| Compound | Symmetry | System | Theory | Remark | Computed E_gap [eV] | experimental value |
|---|---|---|---|---|---|---|
| InKS2 | No. 15 | on the r2SCAN+rVV10 structure | evGW0 | - | 4.13 | - |
| InKSe2 | No. 15 | on the r2SCAN+rVV10 structure | LC-ωPBE | - | 7.19 | InKSe2 (C2/c): optical gap = 2.71 eV (at an unstated temperature, from a Tauc plot of absorption, on a film) |
| rhombohedral Bi2Te3 | R-3m | - | r2SCAN0 | - | 1.84 | band gap = 0.13 eV (trigonal) |
| Hg3Cs2I8 | No. 8 | on the r2SCAN+rVV10 structure | QSGW | - | 3.90 | - |
| gamma-Si3N4 | Fd-3m | - | OFR2 | - | 3.44 | band gap = 5.05 eV (γ, spinel) |
| FeNdO3 | No. 62 | - | vdW-DF-cx | 4f levels left out | 0.56 | optical gap = 2.06 eV (orthorhombic) |
| Mo3Zn2O8 | No. 186 | - | B3LYP | - | 3.29 | band gap = 1.9 eV |
| InSb | - | - | HSE06 | - | 0.29 | band gap = 0.17 eV (zincblende, 300 K) |
| monazite-type CePO4 | - | - | RPBE | - | 0.30 | - |
| Cr23C6 | No. 225 | - | SCAN | - | 0.00 | band gap = 0 eV (metallic, no gap) |
| livingstonite HgSb4S8 | - | on the r2SCAN+rVV10 structure | r2SCANh | - | 1.79 | band gap = 1.68 eV |
| Cs2AgF4 | Cmce | on the r2SCAN structure | CAM-B3LYP | - | 5.76 | Cs2AgF4 (phase not stated): optical gap = 2.2 eV (charge-transfer absorption, optical absorption) |
| V2ZnBa2O8 | No. 14 | on the r2SCAN structure | PBEsol-1/2 | - | 4.48 | - |
| α-Li2O | - | on the r2SCAN structure | an optimally tuned hybrid | - | 8.40 | band gap = 8.0 eV (single crystal) |
| Nb2SnO6 | No. 15 | - | r2SCANh | - | 2.53 | optical gap = 2.33 eV (roughly, with about 2.45 eV in most powders from a flux, at an unstated temperature, by diffuse reflectance) |
| Bi2I4O13 | P212121 | - | vdW-DF2 | - | 3.00 | - |